compound & space group & system & functional & remark & mean atomic volume [Å3/atom] & lab value \\
\hline
CaF2-type CoSi$_2$ & - & -1.5% equibiaxial strain in (111) & PBEsol & - & 12 & unstrained CoSi2 (Fm-3m): volume 12.87 Å³/atom (diffraction) \\
YBiGaN3 & P3m1, No. 156 & - & LDA & - & 13 & - \\
SnGeS2 & Pmn21 & at 4 GPa & LDA & - & 20 & - \\
InAu$_7$O$_4$ & C2/m, monoclinic & - & PBE & - & 20 & - \\
In2Ga & Cmcm & - & PBEsol & - & 23 & - \\
Al$_2$PAs & P3m1, trigonal & - & SevenNet-0 (machine-learned potential) & - & 22 & - \\
alpha-MoB2 & P6/mmm & -3% biaxial strain in the (0001) plane & PBEsol & - & 8 & unstrained MoB2 (P6/mmm): volume 8.36 Å³/atom (diffraction) \\
TaNb$_3$N$_4$ & P3m1, trigonal & 9 GPa & LDA & - & 10 & - \\
CsSnI$_2$Br & P4/mmm, tetragonal & +0.8% equibiaxial strain in (001) & revPBE & - & 50 & - \\
Ti$_2$ZrMoSi$_4$ & Pm, monoclinic & - & LDA & - & 15 & - \\
K$_3$BiCl$_6$ & Fm-3m, cubic & - & PBEsol & - & 35 & - \\
Mn$_2$CuAuIn$_8$ & P422, tetragonal & - & PBE & - & 21 & - \\
layered LiTiO2 & R-3m & - & PBE & - & 9 & - \\
cubic PbHfO$_3$ & - & - & vdW-DF-C09 & - & 14 & PbHfO3 (Pbam): volume 13.97 Å³/atom (diffraction) \\
MgZnGeO4 & Imma & -1% uniaxial strain along [100] & PBEsol & - & 11 & - \\
HfNb$_2$N$_3$ & C2/m, monoclinic & - & SevenNet-l3i5 (machine-learned potential) & - & 11 & - \\
WMoSe$_6$ & P4mm, tetragonal & - & PBE & - & 34 & - \\
Al4GeSiS10 & Pmn21 & -0.8% biaxial strain in the (001) plane & PET-OMat-S (machine-learned potential) & - & 22 & - \\
GeC & P63/mmc & started as NiAs type & PBEsol+D3(BJ) & - & 10 & - \\
HfSSe & R3m, rhombohedral & - & PET-OMat-S (machine-learned potential) & - & 25 & - \\
HgZn3Te4 & Amm2 & -2% uniaxial strain along [010] & PET-MAD-S 1.6 (machine-learned potential) & - & 30 & - \\
CoAl & Cm, monoclinic & - & PBEsol & - & 12 & - \\
NiCu5 & P4/mmm & -0.5% uniaxial strain along [100] & PBEsol & - & 11 & - \\
SmTiO$_2$S & P4/mmm, tetragonal & - & MACE-MPA-0 (machine-learned potential) & - & 15 & - \\
CrSi2-type TaGe$_2$ & - & -4.5% equibiaxial strain in (10-10) & PET-MAD-S 1.6 (machine-learned potential) & - & 15 & unstrained TaGe2 (P6222): volume 15.79 Å³/atom (diffraction) \\
Fe$_3$Co$_3$Si$_2$ & R3m, rhombohedral & - & MACE-MPA-0 (machine-learned potential) & - & 11 & - \\
HfTa$_4$NbC$_6$ & P3m1, trigonal & ε_[11-20] = -2.4%, uniaxial & PBEsol & - & 11 & - \\
Ta2NbSi6 & C222 & -1% biaxial strain in the (001) plane & SevenNet-l3i5 (machine-learned potential) & - & 15 & - \\
Hf$_3$ZrN$_4$ & Imm2, orthorhombic & ε_[010] = -2%, uniaxial & r²SCAN & - & 11 & - \\
Hf$_3$ZrN$_2$ & Amm2, orthorhombic & - & PBE & - & 16 & - \\
ilmenite-type CoMnO$_3$ & - & +0.8% equibiaxial strain in (0001) & MACE-MPA-0 (machine-learned potential) & not the ground state & 10 & - \\
MgSnO$_3$ & C2/m, monoclinic & - & MACE-MPA-0 (machine-learned potential) & - & 12 & - \\